Simulation summary

With HSE, we obtain for cubic Br₆Cs₂IrK (Fm3̄m) a lattice constant a of 11.29 Å, a density of 4.501 g/cm³, a mean distance to the nearest neighbour of 2.862 Å and a mean distance from Cs to its 12 nearest neighbours of 4.007 Å.
With HSE, we obtain for triclinic copper metavanadate (P1̄) (+1% uniaxial strain along [001]) a lattice constant a of 3.589 Å, a lattice constant b of 5.061 Å, a lattice constant c of 6.862 Å, a density of 3.650 g/cm³, a mean distance to the nearest neighbour of 1.719 Å and a shortest distance from V to its first shell of neighbours of 1.629 Å. Measurements on CuV2O6 (P-1) find a = 3.543 Å (diffraction, on the paper's own axes).